Simulation summary

r2SCAN meta-GGA gives As<sub>2</sub>SnZn in R3m a lattice constant a of 4.153 Å and a lattice constant c of 20.33 Å.
r2SCAN meta-GGA gives FeB-type BTi a lattice constant a of 6.102 Å, a lattice constant b of 3.048 Å and a lattice constant c of 4.558 Å. As measured, it has a = 6.14, b = 3.06, c = 4.57 Å (polycrystal, Debye-Scherrer X-ray powder diffraction, on the paper's own axes).
DFT (PBEsol) predicts that a N atom occupying a Ge lattice site in ordered Si<sub>0.5</sub>Ge<sub>0.5</sub> in C2/m (-1% (11-20) biaxial strain ({110} of the parent cubic lattice), 5.56% N-doped) has a lattice constant a of 6.721 Å, a lattice constant b of 3.868 Å, a lattice constant c of 6.713 Å and a change in volume per atom of -1.839 %.
DFT (PBE) predicts that Ge<sub>3</sub>PbSi<sub>2</sub> in I-4m2 has a lattice constant a of 4.117 Å, a lattice constant c of 17.86 Å, a density of 5.279 g/cm³, a mean distance to the nearest neighbour of 2.501 Å and a shortest distance between two atoms of 2.457 Å.
DFT (PBE) predicts that marcasite FeTe<sub>2</sub> in Pnnm has a lattice constant a of 5.259 Å, a lattice constant b of 6.257 Å and a lattice constant c of 3.894 Å. Experimentally, it has a = 5.29, b = 6.27, c = 3.86 Å (on the paper's own axes).
r2SCAN meta-GGA predicts that a Zn atom occupying an Al lattice site (next to 9 Al and 3 Co) in Al<sub>10</sub>CoMo in R-3 (10% Zn substitution) has a lattice constant a of 4.851 Å, a lattice constant c of 25.69 Å, a mean distance from the doped site to its 12 nearest neighbours of 2.723 Å and a change in volume per atom of -1.064 %.
DFT (PBE) predicts that a Sn atom occupying a Ta lattice site in Li<sub>2</sub>NbO<sub>6</sub>Ta in R-3 (1-in-4 replacement) has a lattice constant a of 5.216 Å, a lattice constant c of 13.96 Å, a mean distance from the doped site to its 6 nearest neighbours of 2.073 Å and a change in volume per atom of 1.009 %.
DFT (PBEsol) predicts that a Bi atom occupying a Hf lattice site (4-fold site) in Hf<sub>2</sub>O<sub>8</sub>SiSn in I-4m2 (1-in-4 replacement) has a lattice constant a of 6.744 Å, a lattice constant c of 6.440 Å, a mean distance from the doped site to its 4 nearest neighbours of 2.151 Å and a change in volume per atom of 3.163 %.
DFT (PBE) predicts that a Sb atom occupying a Se lattice site in ordered MgS<sub>0.5</sub>Se<sub>0.5</sub> in P3m1 (1-in-9 replacement) has a lattice constant a of 4.152 Å, a lattice constant c of 6.780 Å, a mean distance from the doped site to its 4 nearest neighbours of 2.770 Å and a change in volume per atom of 1.614 %.
DFT (PBE) gives Cd<sub>2</sub>SnTe<sub>3</sub> in I4/mmm a lattice constant a of 4.384 Å, a lattice constant c of 18.54 Å, a density of 6.769 g/cm³, a mean distance to the nearest neighbour of 3.063 Å and a shortest distance between two atoms of 3.044 Å.
r2SCAN meta-GGA predicts that a Ge atom occupying a Si lattice site in ε-CoSi (1-in-16 replacement) has a lattice constant a of 4.396 Å, a mean distance from the doped site to its 13 nearest neighbours of 2.549 Å and a change in volume per atom of 0.816 %.
r2SCAN meta-GGA gives CN<sub>6</sub>Ti<sub>7</sub> in R-3m a lattice constant a of 3.002 Å and a lattice constant c of 51.48 Å.
DFT (PBEsol) predicts that PtPdNi2Ge4 in Pm has a lattice constant a of 5.477 Å, a lattice constant b of 3.555 Å, a lattice constant c of 5.998 Å, a density of 10.09 g/cm³, a mean distance to the nearest neighbour of 2.387 Å and a β of the conventional cell of 90.22 °.
DFT (PBE) predicts that Cu4Zn in I4/m has a lattice constant a of 5.800 Å and a lattice constant c of 3.686 Å.
DFT (PBEsol) gives ordered Mg<sub>0.5</sub>Zn<sub>0.5</sub>Se in P3m1 a lattice constant a of 4.086 Å, a lattice constant c of 6.711 Å, a density of 4.238 g/cm³, a mean distance to the nearest neighbour of 2.475 Å and a shortest distance between two atoms of 2.444 Å.
DFT (PBEsol) predicts that a Nb atom occupying a Mo lattice site in a sheet of ordered W<sub>0.5</sub>Mo<sub>0.5</sub>O<sub>2</sub> (1-in-6 replacement) has a lattice constant a of 2.818 Å, a lattice constant b of 4.882 Å, a height between the outermost atoms of 2.433 Å, a mean distance from the doped site to its 6 nearest neighbours of 2.069 Å and a change in area per atom of 1.100 %.
DFT (PBEsol) gives Ge3Si in Cm a lattice constant a of 13.17 Å, a lattice constant b of 3.978 Å and a lattice constant c of 11.23 Å.
DFT (PBEsol) predicts that an ultrathin sheet of C has a lattice constant a of 2.461 Å and a height between the outermost atoms of 0.000 Å.
DFT (PBEsol) predicts that a Mn atom occupying a Li lattice site (site 1 of 2) in Li<sub>4</sub>Nb<sub>3</sub>Ti in R-3m (-1% biaxial strain in the (111) plane, 1/16 doping) has a lattice constant a of 8.666 Å, a lattice constant c of 5.394 Å, a mean distance from the doped site to its 8 nearest neighbours of 2.607 Å and a change in volume per atom of -0.091 %.
DFT (PBE) predicts that Ag<sub>2</sub>Li<sub>7</sub>N<sub>3</sub> in R-3m has a lattice constant a of 6.338 Å, a lattice constant c of 12.22 Å, a density of 3.589 g/cm³, a mean distance to the nearest neighbour of 2.057 Å and a mean distance from Ag to its 2 nearest neighbours of 2.094 Å.
PBE+D3(BJ) gives MoS<sub>2</sub>Te<sub>2</sub>W in Pm a lattice constant a of 5.975 Å, a lattice constant b of 3.297 Å, a lattice constant c of 13.05 Å, a density of 7.789 g/cm³, a mean distance to the nearest neighbour of 2.521 Å and a β of the conventional cell of 96.29 °.
PBE+D3(BJ) gives a Te atom occupying a Se lattice site (site 2 of 4) in ordered W<sub>0.75</sub>Mo<sub>0.25</sub>Se<sub>2</sub> in Pmm2 (1-in-16 replacement) a lattice constant a of 3.289 Å, a lattice constant b of 12.85 Å, a lattice constant c of 5.698 Å, a mean distance from the doped site to its 3 nearest neighbours of 2.701 Å and a change in volume per atom of 1.508 %.
r2SCAN meta-GGA gives a N atom occupying a C lattice site (site 2 of 8) in ordered Sn<sub>0.125</sub>Si<sub>0.875</sub>C in Pm (12.5% N substitution) a lattice constant a of 5.441 Å, a lattice constant b of 3.129 Å, a lattice constant c of 10.20 Å, a mean distance from the doped site to its 4 nearest neighbours of 1.914 Å and a change in volume per atom of -1.121 %.
DFT-LDA predicts that a Cd atom occupying an In lattice site in corundum-type In<sub>2</sub>S<sub>3</sub> (1-in-12 replacement) has a lattice constant a of 6.515 Å, a lattice constant c of 17.54 Å, a mean distance from the doped site to its 6 nearest neighbours of 2.635 Å and a change in volume per atom of 0.106 %.